According to DFT-PBEsol, MoVSe4 (Pc) (on the lattice of ZrVSe4) has an average nearest-neighbour interatomic distance of 2.534 Å and an average nearest-neighbor distance at the 7-coordinate Mo site of 2.622 Å.

At the PET-OMAD-S (machine-learned potential) level, Zn₅SSe₃Te (Imm2, No. 44) (remark: without LO-TO splitting) shows a highest phonon wavenumber at q = 0 (without LO–TO splitting) of 289 cm^-1.

According to optB88-vdW, Bi2S3 (R-3m) (+0.75% biaxial strain in the (0001) plane) has a strain energy E_s of 0.876 meV per atom and an average in-plane normal stress (+ tensile, − compressive) of 0.689 GPa.

According to PET-OMat-S (machine-learned potential), L10 NiFe (+1% biaxial strain in the (001) plane) has a lowest optical phonon frequency at Γ (imaginary shown as negative) of 204.6 cm^-1.

According to PET-OMAD-S (machine-learned potential), Zn₄SSe₂Te (I4̄, No. 82) (+1.5% uniaxial strain along [100]) has a strain energy E_s of 0.747 meV per atom and an applied uniaxial stress (σ > 0 for tension) of 0.720 GPa.

According to PBE0, PbZnO₂ (P4/nmm, No. 129) (+1% biaxial strain in the (001) plane) has a computed minimum direct energy gap of 2.801 eV.

At the PBE0 level, wurtzite CdS (P6₃mc, No. 186) (-0.8% uniaxial strain along [11-20]) shows a computed minimum direct energy gap of 2.708 eV. As measured, unstrained CdS (P63mc) has a band gap of 2.42 eV.

According to DFT-PBEsol, KLaCrO₃ (Imm2, No. 44) (remark: not the ground state) has a volume of 14.4 Å³ per atom.

According to DFT-PBE, Ta₂O₅ (Pmm2, No. 25) (-1.5% uniaxial strain along [100], other dimensions held) has a hole effective mass m_h* harmonically averaged over directions of 1.926 m_e, a strain energy E_s of 5.268 meV per atom and an applied uniaxial stress (σ > 0 for tension) of -8.313 GPa.

At the DFT-r2SCAN level, Bi₂ScAlO₆ (P4/mmm, No. 123) (remark: doubtful) shows a hole effective mass m_h* harmonically averaged over directions of 1.457 m_e.

According to DFT-r2SCAN, AuAl (Pm3̄m, No. 221) has a heat of formation of -0.24 eV/atom. Experimentally, AuAl (β) has a formation enthalpy of -77.4 kJ/mol.

According to DFT-HSE06, zinc-blende GaP (F-43m) has a computed band-gap energy of 2.23 eV. When it is measured, the band gap is 2.35 eV.

At the DFT-PBEsol level, HfTiN (Cmmm, No. 65) (-3% uniaxial strain along [010]) shows an a of 6.996 Å, a b-axis length of 7.266 Å, a c of 3.146 Å, a density of 9.981 g/cm3, an average nearest-neighbour interatomic distance of 2.110 Å and a d_min(N–first shell) of 2.101 Å.

According to DFT-PBE, NiCr₂Se₄ (Fd3̄m, No. 227) (-1.5% uniaxial strain along [001]) (remark: doubtful) has a density of 5.838 g/cm3, an average nearest-neighbour interatomic distance of 2.380 Å, a d_min(Ni–first shell) of 2.328 Å, a maximum first-shell bond length around nickel of 2.328 Å and an average transverse strain of 0.577 %.

According to DFT-PBEsol, MgHg₃S₄ (Pm, No. 6) has a volume of 24.7 Å³ per atom.

At the PBE+D3(BJ) level, S (P3221) (-3% uniaxial strain along [1-100]) shows a strain energy E_s of 0.931 meV per atom and an applied uniaxial stress (σ > 0 for tension) of -0.274 GPa.

According to r²SCAN+D3(BJ), NaAgGeS3 (P21) has a computed band-gap energy of 1.84 eV.

At the DFT-PBEsol level, CdSn₂As₂ (R3̄m, No. 166) shows a density of 6.908 g/cm3, an average nearest-neighbour interatomic distance of 2.780 Å, an a of 4.037 Å, a c of 25.53 Å and an average nearest-neighbor distance at the 6-coordinate Cd site of 2.874 Å.

According to PBE+U, Sr₂LaMn₃O₉ (C2/m, No. 12) has an a of 9.537 Å, a b-axis length of 5.501 Å, a c of 13.54 Å and a lattice parameter β (conventional cell) of 90.70 degrees.

According to DFT-PBE, C40 CrSi₂ (P6₂22, No. 180) has a hole effective mass m_h* harmonically averaged over directions of 1.095 m_e. When it is measured, the hole mass is 3.2 m_e (C40, density-of-states).

According to PET-OMAD-S (machine-learned potential), ZrNb₂TiSi₄ (Pmm2, No. 25) (remark: without LO-TO splitting) has a highest phonon wavenumber at q = 0 (without LO–TO splitting) of 394 cm^-1.

According to PBE+U, Eu₃CoTa₂O₉ (P3̄m1, No. 164) has a magnetic moment of 1.60 Bohr magnetons per atom.

At the MACE-MPA-0+D3(BJ) (machine-learned potential) level, ScGa₂AlN₄ (P4̄2m, No. 111) shows a heat of formation of -1.06 eV/atom.

At the PBE+U level, RbCr₄F₁₃ (I4̄, No. 82) shows an a of 7.779 Å and a c of 8.707 Å.

According to PET-OMAD-S (machine-learned potential), W₂MoSi₆ (C222, No. 21) (-1% biaxial strain in the (010) plane) has a strain energy E_s of 3.901 meV per atom and an average in-plane normal stress (+ tensile, − compressive) of -4.794 GPa.

According to SevenNet-0 (machine-learned potential), α-Ta2C (P-3m1) (-1% biaxial strain in the (0001) plane) (remark: without LO-TO splitting) has a highest phonon wavenumber at q = 0 (without LO–TO splitting) of 560 cm^-1.

At the DFT-PBE level, hexagonal diamond Sn (P6₃/mmc, No. 194) (remark: without LO-TO splitting) shows a highest phonon wavenumber at q = 0 (without LO–TO splitting) of 180 cm^-1. As measured, Sn (β-Sn, I41/amd) has a highest zone-centre phonon of 132.5 cm⁻¹ (Γ5 mode, neutron scattering).

According to DFT-PBEsol, YTi₄Cu₃O₁₂ (Im3̄, No. 204) (+1.6% uniaxial strain along [111], other dimensions held) has a magnetic moment of 0.00 Bohr magnetons per atom.

At the DFT-PBE level, InGa5P6 (Cm) (+3.6% shear strain between [100] and [001]) shows a strain energy E_s of 3.351 meV per atom and a shear stress component of 1.375 GPa.

At the DFT-PBEsol level, ScIn₃B₃ (R3m, No. 160) shows an average DOS within approximately ±0.2 eV of the Fermi level of 0.400 states/eV per atom.

According to DFT-PBE, ZrW₂HfSi₄ (Pmm2, No. 25) (at 4 GPa) has a volume of 16.1 Å³ per atom.

At the DFT-PBEsol level, a sheet of RuNbTe4 (on the lattice of TaNbTe4) shows an average nearest-neighbour interatomic distance of 2.693 Å, a z_max − z_min of the atomic positions of 3.712 Å and an average nearest-neighbor distance at the 6-coordinate Ru site of 2.679 Å.